Calculated properties

Q: What does DFT-r2SCAN give for the (01-15) surface of Fe3Co2 (space group R-3m)?
A: The E$_{vac}$ − E$_{F}$ is 4.9 eV.

Q: What does DFT-PBEsol give for a dilute V impurity in NbSi (space group Cmcm, orthorhombic)?
A: The E$_{sol}$(V) is -0.29 eV, the solution energy of V at the solubility limit is 0.53 eV and the change in crystal volume on incorporating a single vanadium impurity is -3.6 Å³.

Q: What does BEEF-vdW, on RPBE's structures give for Pd$_{5}$CuAs(112) surface (space group P4/mmm, tetragonal)?
A: The BEEF-vdW hydrogen adsorption energy E$_{ads}$ is -0.23 eV, the E$_{ads}$ of CO (BEEF-vdW) is -1.53 eV and the BEEF-vdW adsorption energy difference E$_{ads}$(H) − E$_{ads}$(CO) is 1.30 eV.

Task: estimate the DFT-r2SCAN result for Cu$_{3}$SbS$_{3}$ (space group P2$_{1}$2$_{1}$2$_{1}$, orthorhombic).
Answer: G-modulus 17 GPa and modulus of elasticity 45 GPa

Task: estimate the DFT-r2SCAN result for CrAu$_{3}$ (space group Pm$\bar{3}$m, cubic).
Answer: maximum local moment m$_{max}$ 3.94 μB, μ_0M_s 0.78 T, absolute value of the spin polarization at E$_{F}$ 21 % and ferromagnetic stabilization energy relative to the lowest competing magnetic order 61 meV per magnetic atom

Q: What does DFT-r2SCAN give for Ti$_{4}$GaC$_{3}$ MAX phase?
A: The degree of elongation of the equilibrium particle shape is 1.15, the flatness of the equilibrium crystal shape is 1, the fractional area of the dominant set of symmetry-equivalent faces on the Wulff polyhedron is 42.6 %, the weighted surface energy of the Wulff shape is 2.27 J/m², the nanoparticle formation energy (size 5 nm) is -0.717 eV atom⁻¹ and the Wulff shape sphericity Ψ is 0.90.

Q: What does r2SCAN, against HSE06's band edges give for interstitial F in LuBiO4 (space group P4/nbm)?
A: The donor level below the CBM is 0.28 eV, the acceptor level above the VBM is 1.73 eV and the energy separation between the deepest defect level and the nearest band edge is 0.81 eV.

Task: estimate the DFT-r2SCAN result for Hf$_{3}$C$_{2}$(001) surface (space group Fddd, orthorhombic).
Answer: γ$_{surf}$ 2.8 J/m²

Task: estimate the DFT-HSE06 result for CaLaFeSnO6 (space group Pc).
Answer: average volume per atom 12 Å3/atom

Task: estimate the DFT-r2SCAN result for Hf$_{3}$Zr$_{2}$Ge$_{3}$(10$\bar{1}$2) surface (space group P6$_{3}$/mcm, hexagonal).
Answer: γ$_{surf}$ 1.8 J/m²

Task: estimate the DFT-r2SCAN result for MnSc$_{2}$S$_{4}$(100) surface (space group Fd$\bar{3}$m, cubic) (remark: may be polar).
Answer: γ$_{surf}$ 0.8 J/m²

Task: estimate the DFT-HSE06 result for Li$_{4}$P$_{2}$O$_{7}$ (space group P$\bar{1}$, triclinic).
Answer: calculated VBM–CBM gap 7.7 eV

Task: estimate the DFT-r2SCAN result for Mg$_{7}$In$_{8}$CrF$_{40}$ (space group P$\bar{1}$, triclinic).
Answer: formation energy -3.2 eV atom⁻¹

Q: What does DFT-r2SCAN give for Zr2Rh6H (space group Fm-3m)?
A: The calculated VBM–CBM gap is 0.0 eV.

Task: estimate the r2SCAN+rVV10 result for Ag2ZnGeTe4 (space group I-4).
Answer: average volume per atom 30 Å3/atom

Q: What does DFT-HSE06 give for delafossite AgAlO2 (space group R-3m)?
A: The calculated VBM–CBM gap is 2.8 eV.
Experimentally, it has a band gap of 3.2 eV (3-layer polytype, powder, diffuse reflectance).